Q: What does HSEsol give for a (100) film of BaPdGe3 (about 9 Å thick, with Rh for the outermost Pd)?
A: The calculated energy gap is 0.00 eV.

Task: estimate the HSE06+D3(BJ) result for TaMo4S10 (space group Cm).
Answer: calculated energy gap 0.00 eV

Task: estimate the r2SCAN+D4 result for the (001) surface of Cu₂In (space group Cmcm) (film thickness 6.4 Å).
Answer: calculated energy gap 0.00 eV

Q: What does HSE06 give for ClCs₅F₄ (space group C2/m)?
A: The calculated energy gap is 6.46 eV.

Task: estimate the HSE06 result for the (100) surface of CuNiSi₂Y (space group I4̄m2) (film thickness 5.9 Å).
Answer: calculated energy gap 0.00 eV

Q: What does HSE06 give for the (001) surface of MgB₄ (magnesium tetraboride) (space group Pnma) (film thickness 3.7 Å)?
A: The calculated energy gap is 0.00 eV.

Task: estimate the HSE06 result for the (100) surface of AlCaGePt₂ (space group P4/nmm) (film thickness 8.2 Å).
Answer: calculated energy gap 0.00 eV

Task: estimate the r²SCAN result for the (101̄0) surface of AlMgZr (space group P6̄2m) (film thickness 13.6 Å).
Answer: calculated energy gap 0.00 eV

Task: estimate the HSE06 result for the (112̄0) surface of I₂RbTl (space group R3m) (film thickness 14.7 Å).
Answer: calculated energy gap 3.68 eV

Q: What does HSE06@PBE give for the (100) surface of stishovite (silicon(IV) oxide) (film thickness 8.4 Å)?
A: The calculated energy gap is 6.74 eV.
Experiment gives bulk SiO2 (P42/mnm) an optical gap of 8.75 eV (single crystal, 290 K, optical absorption threshold).

Task: estimate the HSE06+D3 result for an isolated sheet of ordered Hf₀.₇₅Ti₀.₂₅S₂ (space group R3̄m) (3-layer).
Answer: calculated energy gap 1.47 eV

Q: What does HSE06 give for AsCdIn₂P₃Sn (space group Cm)?
A: The calculated energy gap is 1.03 eV.